According to DFT (PBEsol), orthorhombic MoNb₂C (space group No. 63) has a density of states within about 0.2 eV of the Fermi level of 0.699 states/eV per atom.

At the DFT (PBEsol) level, Be2Ge (space group Fm-3m) shows a density of states within about 0.2 eV of the Fermi level of 0.097 states/eV per atom.

According to DFT (PBEsol), orthorhombic CaAgSb (space group No. 62) (+1% biaxial strain in the (001) plane) has a volume of 24.2 Å³/atom. As measured, unstrained CaAgSb (Pnma) has a volume of 24.75 Å³/atom (diffraction).

According to DFT (r2SCAN), Na3Ga (space group P4/mmm) has a volume of 29.4 Å³/atom.